First-principles data

Calculations on fluorite-type CoSi$_2$ ((001)-plane biaxial strain: -0.75%) with DFT-PBEsol yield an average volume per atom of 12.4 A^3/atom. Experimentally, unstrained CoSi2 (Fm-3m) has a volume of 12.87 Å³/atom (diffraction).
With DFT-PBEsol, we obtain for D022 VPt$_3$ (I4/mmm, tetragonal) (-1% [110] uniaxial strain) a N(E) within ~0.2 eV of E$_F$ of 0.911 states/eV per atom, a mean Fermi speed of 3.162 10⁵ m/s, a near-E$_F$ spin polarization of 27.15 %, a maximum spin magnetic moment on a single atom of 0.528 μB, a strain energy of 1.717 meV atom⁻¹ and an axial stress under uniaxial loading (tensile positive) of -3.949 GPa. In experiments on unstrained VPt3 (phase not stated), the ordered moment is 1 μB (for V, 1.7 K, atomically ordered).
With DFT-r2SCAN, we obtain for PbGeNAs (P3m1, trigonal) a calculated band-gap energy of 0.00 eV.
Calculations on In$_2$Ga$_2$P$_3$Sb (Amm2, orthorhombic) (-2.4% [100] uniaxial strain) with DFT-PBE yield a strain energy of 4.275 meV atom⁻¹ and an axial stress under uniaxial loading (tensile positive) of -2.222 GPa.
Calculations on Ru$_4$GeSi$_3$ (R3, rhombohedral) ((0001)-plane biaxial strain: -1.5%) with DFT-HSE06 (remark: doubtful) yield a calculated direct gap E$_g$,dir of 0.645 eV.
With PBEsol+D3, we obtain for CuGaBTe$_4$ (I$\bar{4}$, tetragonal) a N(E) within ~0.2 eV of E$_F$ of 0.392 states/eV per atom.
Calculations on PtS (P42/mmc) with optB88-vdW yield an average volume per atom of 19.2 A^3/atom. When PtS (P42/mmc) is measured, the volume is 18.36 Å³/atom (diffraction).
Calculations on NbWMo$_2$ (Fm$\bar{3}$m, cubic) with DFT-PBEsol yield a lowest zone-centre optic mode frequency (negative when imaginary) of 188.8 cm^-1.
With DFT-PBEsol, we obtain for Cd2SeTe (P-4m2) an average volume per atom of 31.2 A^3/atom.
With DFT-HSE06, we obtain for zinc-blende InP (F$\bar{4}$3m, cubic) ((110)-plane biaxial strain: +1.2%) a calculated direct gap E$_g$,dir of 0.903 eV. Experimentally, unstrained InP (cubic (-43m), F-43m) has a band gap of 1.35 eV.
Calculations on MoSTe (P3m1, trigonal) ((0001)-plane biaxial strain: -1%) with rVV10 yield a calculated band-gap energy of 0.00 eV.
With PET-MAD-S 1.6 (machine-learned potential), we obtain for Al$_6$P$_5$As (P3m1, trigonal) a Hill shear modulus of 46.32 GPa, a polycrystalline Young's modulus (Hill) of 115.9 GPa, a c$_{11}$ of 148.2 GPa, a c$_{12}$ of 47.10 GPa, a c$_{13}$ of 37.23 GPa and a c$_{33}$ of 158.9 GPa.
With DFT-PBE, we obtain for Mn$_4$ZnAl$_{11}$ (P4mm, tetragonal) a formation energy from the elements of -0.17 eV atom⁻¹.
With PET-OMat-S (machine-learned potential), we obtain for MnCoNi$_6$ (P4/mmm, tetragonal) ((001)-plane biaxial strain: +0.8%) a strain energy of 0.965 meV atom⁻¹ and a mean in-plane normal stress in the tension-positive convention of 1.716 GPa.
Calculations on NaAlAsI (Fmmm, orthorhombic) ((010)-plane biaxial strain: +0.5%) with MACE-MPA-0+D3(BJ) (machine-learned potential) yield a strain energy of 0.294 meV atom⁻¹ and a mean in-plane normal stress in the tension-positive convention of 0.358 GPa.
With DFT-HSE06, we obtain for a nanosheet of WTeS a calculated band-gap energy of 1.90 eV.